DFT results

AgRbF2 (Cmcm); r2SCAN's bands and phonons, by Fröhlich's formula; Fröhlich coupling α of the more strongly coupled carrier, with r2SCAN's phonons 5.4
RuCrSr2O6 (I4/m); r2SCAN; largest atomic moment 2.15 μB; magnetisation 0.00 T; lead of parallel spins over the best other order -288 meV per magnetic atom
CuSO4 (P2_1/m); r2SCAN; largest atomic moment 0.71 μB; magnetisation 0.00 T; lead of parallel spins over the best other order -16 meV per magnetic atom [measured: CuSO4 (Pnma): ordered moment 0.83 μB (for Cu, 4.2 K)]
Li2CdSnS4 (Pmn21); HSE06; calculated least direct gap 3.09 eV; density 3.39 g/cm³; energy above competing phases -11 meV/atom [measured: band gap 3.26 eV (powder, diffuse reflectance)]
Al3La2I12Cl3 (P2_1); HSE06; calculated least direct gap 4.15 eV
Mn3TeI4 (R3m); r2SCAN+U+rVV10, by a search for non-collinear orders; net moment with spins free to turn 0.00 μB per formula unit
AlHgTi6N2 (Fm-3m); r2SCAN; net magnetic moment 0.00 μB per atom
SnCdLu2O6 (R3); r2SCANh; calculated least direct gap 4.23 eV; density 8.62 g/cm³